First-principles data

## BaSrZn6In [P-3m1, No. 164], ordered P-3m1 structure with 100% unlike-atom pairs
PET-OMat-S (machine-learned potential) results
bulk modulus: 37 GPa

## C9Fe3O9Te2 [P-1, No. 2], under 1 GPa pressure
HSE06 results
mean electron effective mass: 3.94 electron masses

## RuPd3Ge4 [Pm, No. 6]
r2SCAN results
volume: 15.7 Å³ per atom

## Ta2As2P [Cm, No. 8]
HSE12 results
density of states within about 0.2 eV of the Fermi level: 0.371 states/eV per atom

## CaF2 [Pnma]
r2SCAN results
hole mass (harmonic mean over directions): 2.263 m_e
shear modulus (Hill average): 36.32 GPa
Young's modulus (Hill average): 95.72 GPa
Poisson's ratio (Hill average): 0.318
longitudinal speed of sound in a polycrystal: 6.231 km/s
transverse speed of sound in a polycrystal: 3.220 km/s
experimental value: CaF2 (Fm-3m): shear modulus 42 GPa (polycrystal), Young's modulus 98.6 GPa (polycrystal, hot-pressed), Poisson's ratio 0.28 (single crystal, typical value), transverse speed of sound 3760 m/s; CaF2 (fluorite, Fm-3m): longitudinal speed of sound 6.667 km/s (298 K, Hill average of single-crystal constants, pulse ultrasonic)

## C7H9NO6S [P-1, No. 2], under 1 GPa pressure
r2SCAN+D3(BJ) results
volume: 8.8 Å³ per atom
experimental value: C7H9NO6S (P-1) at ambient pressure: volume 9.66 Å³/atom (293 K, diffraction)

## Sc5Ag4Li [P4/mmm, No. 123]
MACE-MPA-0 (machine-learned potential) results
remark: without LO-TO splitting
highest zone-center phonon frequency: 321 cm⁻¹

## Cs2UI6 [Fm-3m]
r2SCAN results
net magnetic moment: 0.22 μB per atom